Calculated properties

At the GGA-PBE level, tetragonal Sr₃Ru₂O₇ shows an a of 3.970 Å, a c lattice constant of 20.44 Å, a D_calc of 5.948 g/cm^3 and a mean distance to the closest neighbouring atom of 2.136 Å. In the lab, it shows a = 3.89, c = 20.552 Å (diffraction).
At the r2SCAN meta-GGA level, Ta₃WMo₂ [Amm2] shows an a of 3.204 Å, a lattice constant b of 4.639 Å, a c lattice constant of 13.51 Å, a D_calc of 15.19 g/cm^3, a mean distance to the closest neighbouring atom of 2.725 Å and a shortest bond length from W to its first coordination sphere of 2.695 Å.